First-principles data

DFT-r2SCAN predicts that Er3GaS6 [Pnnm] has a bulk elastic modulus of 92 GPa.
DFT-r2SCAN predicts that Hf4Fe4Ge7 [I4/mmm] has a bulk elastic modulus of 140 GPa.
r2SCAN+rVV10 predicts that CsCl-type FeCo has a bulk elastic modulus of 208 GPa. In experiments on it, the bulk modulus is 188 GPa (300 K).
DFT-r2SCAN predicts that Hf6AlN [R-3] has a bulk elastic modulus of 131 GPa.